Simulation summary

formula  space group  system  measured  functional  remark  V/N [A^3/atom]
VRu₃O₈  C2/m  at 5 GPa  -  MS-PBEl  doubtful: it relaxed to a cell whose proportions differ from the given one's by over 8%  10
La2LuNiAl3Ge2  Amm2  +3% uniaxial strain along [010]  -  MACE-MPA-0 (machine-learned potential)  -  21
Al₆NP₄As  P3m1  at 6 GPa  -  MS1  -  18
C₂₂H₁₂S₄  P1̄  at 4 GPa  C22H12S4 (P-1) at ambient pressure: volume = 10.92 Å³/atom (93 K, diffraction)  rVV10  doubtful: the cell isn't fully relaxed  9
Te (tellurium)  Pm3̄m  -  Te (P3221): volume = 33.77 Å³/atom (diffraction)  HSE  -  32
LiB (lithium monoboride)  P6₃/mmc  -  -  DFT-LDA  -  10
Na₃Ba₃Sb₂Bi  P6̄2m  at 3 GPa  -  TPSSh  -  33
RbFeO₆I  P312  at 20 GPa  -  HSE  -  12